First-principles data

According to DD-RSH-CAM with spin-orbit coupling, ZnCs2GeS4 [C2] has a theoretical E_gap of 5.32 eV.
According to GW (G₀W₀@r2SCAN), KB5C [P4/nmm] has a theoretical E_gap of 2.12 eV.
According to rev-vdW-DF2, PtTe [R-3m] has a theoretical E_gap of 0.00 eV. When PtTe (R-3m) is measured, the band gap is 0 eV (a metal, no gap).
At the G0W0 with spin-orbit coupling level, CaNaI3 [R3c] shows a theoretical E_gap of 6.04 eV.